Within HSE06@PBE, ReAg2Cl6 (R-3) is found to have a largest spin moment on one atom of 2.139 μB.
VPO3 (R3m) was studied in PBEsol (remark: not the ground state), where its largest spin moment on one atom equals 1.677 μB.
Within PBEsol, Fe2BiLaO6 (R32) (spins alternating (0001) planes) is found to have a largest spin moment on one atom of 3.662 μB.
Within LDA, NaMnAsO4 (Pnma) (remark: not the ground state) is found to have a largest spin moment on one atom of 4.452 μB.
Within SCAN, VPbO3 (P4mm) (spins ferromagnetic) is found to have a largest spin moment on one atom of 0.988 μB.
Within r²SCAN, Na2VGe3O9 (P63/m) is found to have a largest spin moment on one atom of 0.990 μB.
Cu2CdSnO4 (P4mm) was studied in r²SCAN+rVV10 (remark: doubtful), where its largest spin moment on one atom equals 0.208 μB.
In the lab, MnO2 (P42/mnm) shows an ordered moment of 2.34 μB (rutile, for Mn, neutron scattering). Within r²SCAN, beta-MnO2 (P42/mnm) is found to have a largest spin moment on one atom of 2.680 μB.
Measurements on MnGeO3 (orthopyroxene (enstatite type), Pbca) find an ordered moment of 4.37 μB (for Mn, 1.1 K, first Mn sublattice, neutron diffraction). MnGeO3 (R3c) was studied in LDA, where its largest spin moment on one atom equals 4.697 μB.
CrNaO2 (C2/m) was studied in RPBE, where its largest spin moment on one atom equals 2.728 μB.
Within revTPSS, Ta2CoO6 (P42/mnm) (spins ferromagnetic) is found to have a largest spin moment on one atom of 2.603 μB.
When GdN (Fm-3m) is measured, the ordered moment is 7 μB (film, 79.4 nm, for Gd, SQUID saturation magnetisation). Within HSE06, GdN (Fm-3m) is found to have a largest spin moment on one atom of 6.876 μB.